Computed values

HgBe4Te4Se in R3m, temperature: 300 by r2SCAN => r2SCAN BTE lattice thermal conductivity along c at 300 K 1.31 W/m-K
CdTeO3 in Pbca, temperature: 300 by r2SCAN+rVV10 => r2SCAN BTE lattice thermal conductivity along c at 300 K 1.39 W/m-K
AlTaO₄ in #109, temperature: 300 by r2SCAN => r2SCAN BTE lattice thermal conductivity along c at 300 K 10.58 W/m-K; vs experimental value: AlTaO4 (C2/m): thermal conductivity = 3.9 W/(m K) (polycrystal, 94.5% dense, 298 K, laser flash with DSC heat capacity)
Hf₂ZrO₆ in #74, temperature: 300 by r2SCAN => r2SCAN BTE lattice thermal conductivity along c at 300 K 5.58 W/m-K
Tl₂AgAl₃Si₃O₁₂ in #9, temperature: 300 by r2SCAN => r2SCAN BTE lattice thermal conductivity along c at 300 K 1.14 W/m-K
ZrIBr in Cm, temperature: 300 by r2SCAN+rVV10 => r2SCAN BTE lattice thermal conductivity along c at 300 K 10.70 W/m-K
In₃O₃N in #160, temperature: 300 by r2SCAN => r2SCAN BTE lattice thermal conductivity along c at 300 K 4.06 W/m-K
LuHO in #216, temperature: 300, grain: 20 by r2SCAN => r2SCAN BTE lattice thermal conductivity along c at 300 K 33.26 W/m-K
NaGaBiSb₃ in #62, temperature: 300 by r2SCAN+rVV10 => r2SCAN BTE lattice thermal conductivity along c at 300 K 0.38 W/m-K
CaMg2Sb2 in P-3m1, temperature: 300, grain: 50 by r2SCAN => r2SCAN BTE lattice thermal conductivity along c at 300 K 4.93 W/m-K, κL/κL,bulk for a grain size of 50 nm (r2SCAN, 300 K) 51 %; vs experimental value: thermal conductivity = 4.55 W/(m K) (polycrystal, 295 K, laser flash)
CdInGaSnP₄ in #16, temperature: 300 by r2SCAN+rVV10 => r2SCAN BTE lattice thermal conductivity along c at 300 K 26.53 W/m-K
IrPTe in #146, temperature: 300 by r2SCAN => r2SCAN BTE lattice thermal conductivity along c at 300 K 32.12 W/m-K, r2SCAN gain in phonon thermal conductivity at 300 K with all elements monoisotopic 7.4 %
Ag2InGaTe4 in I-4, temperature: 300 by r2SCAN => r2SCAN BTE lattice thermal conductivity along c at 300 K 1.67 W/m-K
Pb₇Bi₄Te₁₁Se₂ in #2, temperature: 300 by r2SCAN+rVV10 => r2SCAN BTE lattice thermal conductivity along c at 300 K 0.60 W/m-K
CuAu-ordered AgInS₂, temperature: 300 by r2SCAN+rVV10 => r2SCAN BTE lattice thermal conductivity along c at 300 K 0.64 W/m-K
InAl₃As₄ in #121, temperature: 300 by r2SCAN+rVV10 => r2SCAN BTE lattice thermal conductivity along c at 300 K 24.90 W/m-K
RaTe₃ in #113, temperature: 300 by r2SCAN+rVV10 => r2SCAN BTE lattice thermal conductivity along c at 300 K 0.89 W/m-K
NaTaSe₂ in #194, temperature: 300 by r2SCAN+rVV10 => r2SCAN BTE lattice thermal conductivity along c at 300 K 3.90 W/m-K
Li₃Zr₄Ni₄In₃Sn in #160, temperature: 300 by r2SCAN => r2SCAN BTE lattice thermal conductivity along c at 300 K 7.60 W/m-K
CdAlGe₃Si₃AsS in #160, temperature: 300 by r2SCAN => r2SCAN BTE lattice thermal conductivity along c at 300 K 8.25 W/m-K, r2SCAN gain in phonon thermal conductivity at 300 K with all elements monoisotopic 14.1 %
ZnBe₂Te₃ in #44, temperature: 300 by r2SCAN+rVV10 => r2SCAN BTE lattice thermal conductivity along c at 300 K 20.35 W/m-K
RbBaSr3MgSbTe4 in P4/nmm, temperature: 300 by r2SCAN => r2SCAN BTE lattice thermal conductivity along c at 300 K 1.07 W/m-K
InSe in #58, temperature: 300 by r2SCAN+rVV10 => r2SCAN BTE lattice thermal conductivity along c at 300 K 4.65 W/m-K; vs experimental value: InSe (γ, R3m): thermal conductivity = 0.76 W/(m K) (along c)
KNa₃Ca₂Si₂S₈ in #3, temperature: 300 by r2SCAN => r2SCAN BTE lattice thermal conductivity along c at 300 K 0.84 W/m-K